First-principles data

HSE gives CdHg3Se2Te2 [Cmm2] a calculated smallest valence-to-conduction band gap at the same k-point of 0.163 eV.
r²SCAN gives tetragonal ordered Ti₀.₅Zr₀.₅SnP [P4mm] a D_calc of 6.076 g cm⁻³, a mean nearest-neighbour distance of 2.630 Å, a lattice parameter along the a axis of 3.840 Å, a length of lattice vector c of 8.125 Å and a ⟨dNN⟩ (P site, 5-fold coordination) of 2.738 Å.
rVV10 gives monoclinic gold(III) phosphate [C2/c] (remark: doubtful: it relaxed to a cell whose proportions differ from the given one's by over 8%) a V/N of 14.1 Å3/atom.
GGA-PBEsol predicts that tetragonal ScIr₂In intermetallic [P4/mmm] (remark: without LO-TO splitting) has a highest Γ-point phonon frequency of 249 cm-1.
LDA gives tetragonal In₆P₂As₃Sb [P4̄m2] a V/N of 27.7 Å3/atom.
MACE-MPA-0 (machine-learned potential) predicts that tetragonal Ba₃BeN₂O [P4/mmm] has an arithmetic mean of the Voigt and Reuss shear moduli of 22.45 GPa, an E_VRH of 60.36 GPa, an elastic constant C11 of 103.0 GPa, an elastic constant C12 of 40.13 GPa, an elastic constant C13 of 43.74 GPa and an elastic constant C33 of 124.2 GPa.
GGA-PBEsol predicts that orthorhombic yttrium manganese nickel germanide (YMnNiGe₂) [F222] has a D_calc of 7.144 g cm⁻³, a mean nearest-neighbour distance of 2.519 Å, a mean nearest-neighbour (NN) distance of manganese for a coordination number of 4 of 2.379 Å and a mean nearest-neighbour (NN) distance of nickel for a coordination number of 4 of 2.379 Å.
r²SCAN gives trigonal CsLiGeF₆ [P312] (+1.5% biaxial strain in the (0001) plane) a V/N of 17.0 Å3/atom.
r²SCAN gives Ba3SrNb2O9 [P-3m1] (-4.5% biaxial strain in the (10-10) plane) a V/N of 14.9 Å3/atom. When unstrained Ba3SrNb2O9 (P63/mmc) is measured, the volume is 16.33 Å³/atom (diffraction).
GGA-PBEsol gives hexagonal zinc(II) selenide (-1.5% biaxial strain in the (10-10) plane) a frequency of the lowest Γ-point optical mode (negative values denote imaginary frequencies) of 44.65 cm-1, a mean electronic dielectric constant ε∞ of 7.205 and a directionally averaged long-wavelength refractive index of 2.684. When unstrained ZnSe (F-43m) is measured, the electronic permittivity is 5.9 and the refractive index is 2.41 (infrared).
LDA predicts that cubic ScZrZn₂ intermetallic [Fm3̄m] has a DOS near EF (about ±0.2 eV) of 0.959 states/eV per atom and an average electron speed at the Fermi level of 2.479 10⁵ m/s.
HSE predicts that rhombohedral Zn₃InAlSeS₅ [R3] (remark: doubtful: it includes the strain energy of another functional's geometry) has a mixing energy relative to Zn₃InAlSe₆ and Zn₃InAlS₆ in the R3 structure of 1.166 meV/atom.
r²SCAN predicts that tetragonal MgZn₂SSe₂ [I4̄m2] (+1% biaxial strain in the (100) plane) has a calculated smallest valence-to-conduction band gap at the same k-point of 2.387 eV.
GGA-PBEsol predicts that rhombohedral Rb₂K₂BeAsP [R3m] has an average electron effective mass of 0.27 mₑ.
vdW-DF3-opt2 predicts that cubic BaCa₂Mg intermetallic [Fm3̄m] has an E_form of 0.00 eV/atom.
LDA predicts that delafossite LaCuO₂ [R3̄m] (+2% uniaxial strain along [11-20]) has a calculated smallest valence-to-conduction band gap at the same k-point of 2.283 eV.